formula	symmetry	system	theory	result	expt.
Ag2ScInS4	I-4	+1.2% shear strain between [001] and [100]	r2SCAN	E_strained − E_unstrained 0.174 meV atom⁻¹; shear component of the stress tensor 0.194 GPa	-
Sb2S2Se	R-3m	-0.75% biaxial strain in the (0001) plane	HSE06+D3	calculated E_g^dir 1.035 eV; average in-plane stress (tensile positive) -0.853 GPa	Sb2S2Se (alloy, Pnma): band gap 1.42 eV (film, optical transmission)
YInSe3	Pnma	-	LDA	hole eff. mass (directional harmonic avg.) 0.343 m_e	-
Nb2MoAl	P4_2/mmc	on the lattice of V2MoAl	PBEsol	electron-phonon resistivity at 300 K 60.9 μΩ-cm	-
TlInS	Cmcm	-2.4% biaxial strain in the (001) plane, other dimensions held	PET-OMAD-S (machine-learned potential)	min. optical phonon freq. at Γ (imag. as negative) 16.58 cm^-1	-
Na2Al2SeS3	P1	-	PBEsol	bulk modulus B_0 23 GPa	-
L12 TiPt3	Pm-3m	at 12 GPa	HISS+SOC	min. optical phonon freq. at Γ (imag. as negative) 120.5 cm^-1	-
Zr2PdAl3	R-3m	-	rev-vdW-DF2	density of electronic states g(E) within roughly 0.2 eV on either side of the Fermi level 0.992 states/eV per atom	-